DFT results

Within HSE06 hybrid DFT, hexagonal LiNbO₂ (P6₃/mmc, no. 194) is found to have a calculated E_gap of 2.4 eV.
Within GW (G0W0 from HSE06), orthorhombic Bi₂As₂Se₃O₄ (Amm2, no. 38) is found to have a calculated E_gap of 0.7 eV.
Within DFT (PBEsol), a (100)-oriented surface of orthorhombic SrAg₄Ge₂ (Cmmm, no. 65) (8.8 Å thick film) is found to have a calculated E_gap of 0.0 eV.
The (110) surface of Nb2VMo (F-43m) (8.9 Å film) was studied in HSEsol, where its calculated E_gap equals 0.0 eV.
MgAg2GeO4 (I-4) was studied in DFT (PBEsol), where its calculated E_gap equals 0.2 eV.
rhombohedral Ti₂SnN (R3m, no. 160) was studied in HSE06 hybrid DFT, where its calculated E_gap equals 0.0 eV.
Ga4BNP4 (Cm) was studied in HSE06 hybrid DFT, where its calculated E_gap equals 1.2 eV.
orthorhombic Cs₂MgZnTl₂F₈ (Amm2, no. 38) was studied in HSE06 hybrid DFT, where its calculated E_gap equals 5.5 eV.
Experimentally, bulk Au0.5Pt0.5 (alloy) has a band gap of 0 eV (metallic, no gap). A (100)-oriented surface of orthorhombic PtAu (Cmmm, no. 65) (6.9 Å thick film) was studied in HSE06 hybrid DFT, where its calculated E_gap equals 0.0 eV.
An isolated sheet of monoclinic CoC₄N₂H₈O₄ (C2/m, no. 12) (1 layer thick) was studied in HISS, where its calculated E_gap equals 5.1 eV.
orthorhombic Mg₂Cd₃STe₄ (Imm2, no. 44) was studied in HSEsol, where its calculated E_gap equals 1.7 eV.
The (110) surface of AuGaTe3 (P-1) (13.3 Å film) was studied in DFT-LDA, where its calculated E_gap equals 0.0 eV.
A (100)-oriented surface of orthorhombic MgPb₂SSe₂ (Imm2, no. 44) (10.2 Å thick film) was studied in HSE06 hybrid DFT, where its calculated E_gap equals 0.6 eV.
The (001) surface of ZrF4 (P21/c) (3.8 Å film) was studied in DFT (PBEsol), where its calculated E_gap equals 5.0 eV.
The (010) surface of Nb2Co3Cu (Ama2) (12.3 Å film) was studied in HSE12s, where its calculated E_gap equals 0.0 eV.
Within r2SCAN+rVV10, the (10-10) surface of Nb2CuAl3 (P63/mmc) (4.4 Å film) is found to have a calculated E_gap of 0.0 eV.
Within DFT (PBEsol), the (11-20) surface of EuCdPb (P63mc) (10.0 Å film) is found to have a calculated E_gap of 0.0 eV.
Within rev-vdW-DF2, monoclinic SnPb₃Se₄ (Cm, no. 8) is found to have a calculated E_gap of 0.0 eV.
A (101)-oriented surface of tetragonal MoPt₃Cu₂ (P4/mmm, no. 123) (8.0 Å thick film) was studied in HSE06 hybrid DFT, where its calculated E_gap equals 0.0 eV.
Measurements on bulk EuH2 (Pnma) find a band gap of 1.85 eV (optical absorption). Within PBEsol+SOC, a (001)-oriented surface of orthorhombic EuH₂ (Pnma, no. 62) (10.4 Å thick film) (remark: doubtful: the gap is so narrow that the bands may be crossed or inverted) is found to have a calculated E_gap of 0.0 eV.
Within HSE06 hybrid DFT, a (010)-oriented surface of orthorhombic Cs₂AgVS₄ (Fddd, no. 70) (10.5 Å thick film) is found to have a calculated E_gap of 1.7 eV.
Within DFT (PBEsol), tetragonal Sc₈Sn₃Bi (I4mm, no. 107) is found to have a calculated E_gap of 0.0 eV.
monoclinic Pb₄SnS₃Se₂ (Cm, no. 8) was studied in HSE06 hybrid DFT, where its calculated E_gap equals 0.8 eV.
Within HSE06 hybrid DFT, Gd2ZrO5 (Cmcm) is found to have a calculated E_gap of 5.3 eV.